DFT results

## IrRbF6 in R-3m
HSEsol results
theoretical band gap: 1.81 eV

## CuHg2AlTe4 in I-4
GW (G0W0@HSE06) results
theoretical band gap: 0.98 eV

## Zn2MgO3 in I4/mmm
HSE06 results
theoretical band gap: 3.38 eV
expt.: Zn2MgO3 (alloy, P63mc): band gap = 3.99 eV (film, optical transmission)

## Sb2S2Te in R-3m, -0.75% biaxial strain in the (0001) plane
DD-r2SCANH results
theoretical band gap: 1.11 eV

## AlIn2Sc3N6 in P-3m1
HSE06 results
theoretical band gap: 2.70 eV

## Sr2H3F in Pn-3m
r²SCAN results
theoretical band gap: 2.39 eV

## Zn2RhSc in I4/mmm, same cell size and shape as ScRhCu2
r2SCAN-L results
theoretical band gap: 0.00 eV

## ZnLa2Si in Fm-3m
r2SCAN+D3(BJ) results
theoretical band gap: 0.00 eV

## half-Heusler PdYSb in F-43m
HSE06 results
theoretical band gap: 0.46 eV

## ZnBeSe2 in R3m
HSE06 results
theoretical band gap: 3.34 eV

## NiTeSe in P3m1
HSE06 results
theoretical band gap: 0.00 eV

## Zn2PdCa2 in Immm
HSE06 results
theoretical band gap: 0.00 eV

## RbKZnO2 in I4mm
r²SCAN results
theoretical band gap: 2.45 eV

## MgCdZn2S4 in I-42m, +1.5% uniaxial strain along [110], other dimensions held
r²SCAN results
theoretical band gap: 2.52 eV

## SrN6 in Fddd
PBEsol results
theoretical band gap: 3.63 eV

## Zr5Si in R32
rev-vdW-DF2 results
theoretical band gap: 0.00 eV

## TaRuCoMg in F-43m
LDA results
theoretical band gap: 0.00 eV

## Al2Ag2SSe3 in C2, +3.6% uniaxial strain parallel to [100]
HSE12 results
theoretical band gap: 2.77 eV

## Mg4ZrSnO8 in P2/m
DSH results
theoretical band gap: 6.88 eV

## GaY3N in Pm-3m
HSE06 results
theoretical band gap: 0.00 eV

## Nb2O5 in C2/m, +1.6% uniaxial strain parallel to [100]
HSE06 results
theoretical band gap: 4.00 eV
expt.: unstrained Nb2O5 (phase not stated): band gap = 3.4 eV (approximate)

## NbScCa2O6 in R-3
HSE06 results
theoretical band gap: 4.94 eV

## bismuthinite (Bi2S3), strained +1.2% in shear between [010] and [100]
HSE06+D3 results
remark: doubtful: the k-points may have missed a band edge, or a crossing of bands
theoretical band gap: 2.12 eV
expt.: unstrained Bi2S3 (orthorhombic, Pnma): band gap = 1.3 eV

## NaCl-type CsF
GW (G0W0@PBE) results
theoretical band gap: 8.12 eV
expt.: band gap = 9.8 eV (rock salt, mostly low-temperature values)

## C15 TiCo2 in Fd-3m, +1% biaxial strain in the (110) plane
r²SCAN results
theoretical band gap: 0.00 eV

## ScCdAsSe in R3m
GW (G0W0@r2SCAN) results
theoretical band gap: 2.42 eV

## KRhSe2 in R3m
PBEsol+DMFT results
theoretical band gap: 1.17 eV

## In2CdPd9 in P-3m1
HSE12 results
theoretical band gap: 0.00 eV

## MoTa2C2Si in I4mm
HSE06 results
theoretical band gap: 0.00 eV

## Al5PAsSb3 in Imm2
LDA results
theoretical band gap: 0.94 eV

## TaCu3 in P63/mmc
r²SCAN results
theoretical band gap: 0.00 eV

## TeSe2 in R-3m
TM results
theoretical band gap: 0.16 eV